Al7As3P2Sb2 in R3m, biaxially strained by +1.5% in the (10-10) plane by PET-MAD-S 1.6 (machine-learned potential) => V/N 24.5 Å³/atom
AgCu3Nb6 in Amm2 by r2SCAN => D_calc 8.787 g/cm³, average nearest-neighbor distance ⟨dNN⟩ 2.729 Å, lattice parameter a 4.689 Å, lattice parameter b 4.689 Å, unit cell dimension c 14.71 Å, average distance from Cu to its 14 nearest neighbors 2.919 Å
Mg3NSb in Pm-3m, at 5 GPa by HSE06 => computed energy band gap 1.52 eV; vs experimental value: Mg3NSb (Pm-3m): smallest direct gap = 1.3 eV (film, 295 K, optical absorption onset)
RbKAu4P2 in I-4 by r2SCAN => hole conductivity effective mass (directional harmonic mean) 0.284 m₀